Simulation summary

When wurtzite AlSb in P63mc (+0.75% biaxial strain in the (0001) plane) is calculated with optB88-vdW, the calculated electronic band gap is 0.95 eV. When unstrained AlSb (zincblende, F-43m) is measured, the band gap is 1.58 eV (300 K).
When Ag2CoSnS4 in Fmm2, no. 42 is calculated with SCAN (remark: doubtful: it includes the strain energy of another functional's geometry), the formation energy per atom is -0.34 eV per atom.
We ran PET-MAD-S 1.6 (machine-learned potential) on fluorite-type cobalt disilicide (-2.25% equibiaxial strain in (110)) (remark: without LO-TO splitting) and found that its highest-frequency Γ mode without LO–TO splitting is 356 1/cm.
We ran PBEsol on α-HGaO2 in Pnma and found that its calculated electronic band gap is 3.59 eV. In the lab, HGaO2 (Pnma) shows a band gap of 4.9 eV (nanostructure, UV-vis absorption).